1. BN (space group F-43m): hybrid DFT (HSE06) average volume per atom 6 Å³ per atom [observed: volume = 5.91 Å³/atom (diffraction)]
2. NaHSe (space group No. 129): r²SCAN+D3(BJ) average volume per atom 21 Å³ per atom
3. Sn3Mg3Se2Te4 (space group No. 12), +1% [001] uniaxial strain: MACE-MPA-0 (machine-learned potential) average volume per atom 28 Å³ per atom
4. ScCsSe2O8 (space group P-3m1): DFT (PBEsol) average volume per atom 19 Å³ per atom
5. NaAlSiS4 (space group I-4): hybrid DFT (HSE06) average volume per atom 24 Å³ per atom
6. InKTe (space group No. 63): DFT (PBEsol) average volume per atom 36 Å³ per atom
7. SrCF (space group No. 12): DFT (r2SCAN) average volume per atom 18 Å³ per atom
8. Y2SrTe4 (space group No. 10): DFT (PBEsol) average volume per atom 35 Å³ per atom
9. SnLi2GeS4 (space group No. 8): hybrid DFT (HSE06) average volume per atom 22 Å³ per atom
10. In2AlGa3Zn2 (space group No. 71): r²SCAN+SOC average volume per atom 19 Å³ per atom
11. InYBi2O6 (space group No. 7): DFT (r2SCAN) average volume per atom 15 Å³ per atom
12. Be3HgS3Se (space group No. 25): mBEEF average volume per atom 18 Å³ per atom
13. ZrGeO4 (space group I41/amd): DFT (PBEsol) average volume per atom 12 Å³ per atom [observed: ZrGeO4 (I41/a): volume = 10.41 Å³/atom (diffraction)]
14. Ti12CO3N2 (space group Cmm2), at 5 GPa: DFT (r2SCAN) average volume per atom 12 Å³ per atom
15. Cu5Au2Al (space group I4/mmm): DFT (r2SCAN) average volume per atom 13 Å³ per atom
16. Ga4NP3 (space group No. 156): GFN1-xTB (tight binding) average volume per atom 20 Å³ per atom
17. Au2GaTe3 (space group Cc): DFT (PBEsol) average volume per atom 29 Å³ per atom
18. MoNb3Hf2C4 (space group No. 156): rMS-RPBEl average volume per atom 14 Å³ per atom
19. Ge2N2O (space group Cmc21): PET-MAD-S 1.6 (machine-learned potential) average volume per atom 14 Å³ per atom [observed: volume = 13.68 Å³/atom (diffraction)]
20. YSc2Al2N5 (space group R3m): DFT (r2SCAN) average volume per atom 11 Å³ per atom
21. CuIr3Zr2Si4 (space group No. 115), +3% equibiaxial strain in (001): hybrid DFT (HSE06) average volume per atom 16 Å³ per atom
22. SbGaSeTe2 (space group No. 160), at 4 gigapascals: vdW-DF-C09 average volume per atom 26 Å³ per atom
23. Ag6Si (space group No. 123): DFT (PBEsol) average volume per atom 17 Å³ per atom
24. AlRbSe2O8 (space group No. 164), at 8 gigapascals: DFT (PBEsol) average volume per atom 13 Å³ per atom
25. BiZnAg (space group No. 12), -1.2% equibiaxial strain in (010): DFT (PBEsol) average volume per atom 21 Å³ per atom
26. GeSi10C5 (space group No. 156), at 12 gigapascals: DFT (r2SCAN) average volume per atom 12 Å³ per atom
27. SnTaMoS6 (space group P3m1), at 1.5 GPa: DFT-LDA average volume per atom 18 Å³ per atom
28. Zn2Hg3Mg2Se7 (space group No. 160): DFT (PBEsol) average volume per atom 26 Å³ per atom
29. PtPdMnO6 (space group No. 163), ↑↓↑↓ spin stacking of (0001) planes: rev-vdW-DF2 average volume per atom 11 Å³ per atom
30. Ta5Ti2 (space group No. 139), -1.2% equibiaxial strain in (100): EAM (force field) average volume per atom 18 Å³ per atom
31. CoNi12Au3 (space group P4/mmm): hybrid DFT (HSE06) (remark: doubtful: the cell isn't fully relaxed) average volume per atom 13 Å³ per atom
32. C5H13Cl3N2Zn (space group No. 4), at 6 gigapascals: r²SCAN+D3(BJ) average volume per atom 9 Å³ per atom [observed: C5H13Cl3N2Zn (P21) at ambient pressure: volume = 11.21 Å³/atom (293 K, diffraction)]